{"compound": "Sn3GeO8", "space_group": "I-42m, #121", "system": "at 10 GPa", "method": "SevenNet-l3i5 (machine-learned potential)", "mean atomic volume [A^3/atom]": 10.7}
{"compound": "BiSbTe2", "space_group": "P3m1, #156", "system": "-1.2% biaxial strain in the (0001) plane", "method": "PBE+D3(BJ)", "mean atomic volume [A^3/atom]": 32.1}
{"compound": "InAlAsSb", "space_group": "P3m1, #156", "method": "LDA", "mean atomic volume [A^3/atom]": 27.9}
{"compound": "hcp Au", "space_group": "P63/mmc", "method": "PBEsol", "mean atomic volume [A^3/atom]": 17.3, "experiment": "volume 17.77 Å³/atom (diffraction)"}
{"compound": "BiAs", "space_group": "F-43m, #216", "method": "PBEsol", "mean atomic volume [A^3/atom]": 36.0}
{"compound": "Re2N3F3", "space_group": "C2", "system": "+1.5% uniaxial strain along [001]", "method": "PBEsol", "mean atomic volume [A^3/atom]": 12.7}
{"compound": "CuInSn2O6", "space_group": "Pmm2, #25", "system": "-1.2% uniaxial strain along [001]", "method": "PBEsol", "mean atomic volume [A^3/atom]": 13.7}
{"compound": "Sc4PdGe8", "space_group": "Pmm2, #25", "system": "at 5 GPa", "method": "PBEsol", "mean atomic volume [A^3/atom]": 16.9}